Computed values

With DFT-r2SCAN, we obtain for a substitutional silicon impurity at the aluminum site (site 2 of 3) in triclinic Na7Al3O8 (P-1) (1 in 6) a calculated max. energy gap near EF of 3.214 eV and a calculated E_LUMO − E_HOMO of 0.000 eV.
With revPBE, we obtain for tetragonal SrCaTi2O6 (I-42m) a calculated max. energy gap near EF of 2.308 eV and a calculated E_LUMO − E_HOMO of 2.308 eV.
With vdW-DF, we obtain for a substitutional arsenic impurity at the sulfur site (site 1 of 2) in 4H-SnS2 (1 in 16) a calculated max. energy gap near EF of 0.454 eV and a calculated E_LUMO − E_HOMO of 0.000 eV. In the lab, undoped SnS2 (4-layer polytype, P63mc) shows a band gap of 2.22 eV (optical absorption).
Calculations on a neutral Ga vacancy (site 4 of 5) in InGa5P6 (P1) (24-atom cell) with DFT-HSE06 yield a calculated max. energy gap near EF of 1.011 eV, a calculated E_LUMO − E_HOMO of 0.000 eV, a net spin magnetic moment per cell of 1.006 Bohr magnetons and a largest local spin magnetic moment μ_spin of 0.189 Bohr magnetons.
Calculations on a neutral Ga vacancy (site 3 of 3) in Ga3AlO6 (Cm) (30-atom cell) with HSE06+D3(BJ)-ATM yield a calculated max. energy gap near EF of 2.430 eV, a calculated E_LUMO − E_HOMO of 1.321 eV, a net spin magnetic moment per cell of 3 Bohr magnetons and a largest local spin magnetic moment μ_spin of 0.770 Bohr magnetons. When Al0.5Ga1.5O3 (alloy, monoclinic beta, C2/m) is measured, the band gap is 5.15 eV (film, XPS energy loss onset).
With DFT-PBEsol, we obtain for a neutral Se-on-S antisite (site 4 of 5) in W4MoS5Se5 (Cm) (30-atom cell) a calculated max. energy gap near EF of 0.812 eV and a calculated E_LUMO − E_HOMO of 0.812 eV.
Calculations on monoclinic Ge3Si3N8 (C2) with DFT-r2SCAN yield a calculated max. energy gap near EF of 3.511 eV and a calculated E_LUMO − E_HOMO of 3.511 eV.
With HSE06@PBE, we obtain for a substitutional bismuth impurity at the arsenic site in GaAs (1 in 16) a calculated max. energy gap near EF of 0.959 eV and a calculated E_LUMO − E_HOMO of 0.959 eV. When undoped GaAs (F-43m) is measured, the band gap is 1.42 eV (300 K, bulk).